Mg3LaSc2 [P4/mmm] / r²SCAN / volume per atom 26 Å3/atom
SnC [P21/m], at 2.5 GPa / HSE / DOS within ~0.2 eV of EF 0.272 states/eV per atom
C4H5IN2O [P-1, no. 2], biaxial ε∥ = -3%, (010) plane / N12 / hole conductivity effective mass (directional harmonic mean) 3.009 m_e
corundum-type In2O3 [R-3c], -4.5% uniaxial strain along [1-100] / r²SCAN / volume per atom 13 Å3/atom; vs observed: unstrained In2O3 (R-3c): volume 12.61 Å³/atom (diffraction)
C8H5ClN4 [P-1, no. 2] / r²SCAN+D4 / E_f 0.0 eV atom⁻¹
ordered BaPdSe0.5S1.5 [C2, no. 5] / optB88-vdW (remark: doubtful: it includes the strain energy of another functional's geometry) / energy relative to the Pm ordering -1.621 meV atom⁻¹
InTe, sheet / LDA / electron affinity (EA) 4.0 eV
ordered Ta0.5Nb0.5Ir3 [P-6m2, no. 187], biaxial ε∥ = +4.5%, (0001) plane / GGA-PBEsol / DOS within ~0.2 eV of EF 0.458 states/eV per atom / total energy per atom referenced to zero strain 115.0 meV atom⁻¹ / direction-averaged in-plane stress σip (positive for tension) 24.99 GPa